Q: What does r²SCAN give for triclinic Cu<sub>2</sub>GeO<sub>5</sub> (P-1, triclinic)?
A: The volume is 10 Å³/atom.

Task: estimate the r²SCAN result for tetragonal Y-Nb-Co compound YNbCo (P4/nmm, tetragonal).
Answer: volume 20 Å³/atom

Q: What does r2SCAN+rVV10 give for hexagonal Sc<sub>2</sub>WTe<sub>5</sub> (scandium tungsten telluride) (P6<sub>3</sub>/mmc, hexagonal)?
A: The volume is 28 Å³/atom.

Task: estimate the r²SCAN result for triclinic Y<sub>4</sub>GaN<sub>5</sub> (yttrium gallium nitride) (P1, triclinic).
Answer: volume 14 Å³/atom

Task: estimate the HSE06 result for InNbO2F2 (Pna21).
Answer: volume 16 Å³/atom

Q: What does r²SCAN give for tetragonal Sc-Zr-Ti-Fe compound ScZrTiFe<sub>6</sub> (I-4m2, tetragonal)?
A: The volume is 14 Å³/atom.

Task: estimate the r2SCAN+rVV10 result for Ag12CuAu3Te6S2 (R32).
Answer: volume 22 Å³/atom

Task: estimate the r²SCAN result for trigonal LaCoHf<sub>2</sub>N<sub>4</sub> (lanthanum cobalt hafnium nitride) (P-3m1, trigonal).
Answer: volume 14 Å³/atom

Task: estimate the r2SCAN+rVV10 result for monoclinic ZnSnWSe<sub>5</sub> (zinc tin tungsten selenide) (C2, monoclinic).
Answer: volume 24 Å³/atom

In the lab, YCo3 (R-3m) shows a volume of 14.79 Å³/atom (diffraction).
Task: estimate the revTPSS result for rhombohedral Y-Co compound YCo<sub>3</sub> (R-3m, rhombohedral).
Answer: volume 14 Å³/atom

Task: estimate the r²SCAN result for ZrMoGa3 (P6222).
Answer: volume 17 Å³/atom

Q: What does r2SCAN+rVV10 give for monoclinic SnMo<sub>2</sub>O<sub>7</sub> (tin molybdenum oxide) (P2<sub>1</sub>/c, monoclinic)?
A: The volume is 12 Å³/atom.

Q: What does r²SCAN give for Hf2V2C3 (C2/m)?
A: The volume is 12 Å³/atom.

Q: What does r²SCAN give for cubic KSrGeNbO<sub>6</sub> (F-43m, cubic)?
A: The volume is 12 Å³/atom.

Task: estimate the r²SCAN result for Ni2Pd3Au (Pmma).
Answer: volume 14 Å³/atom

Q: What does r2SCAN+rVV10 give for triclinic MnCu<sub>4</sub>C<sub>2</sub>S<sub>2</sub> (P-1, triclinic)?
A: The volume is 14 Å³/atom.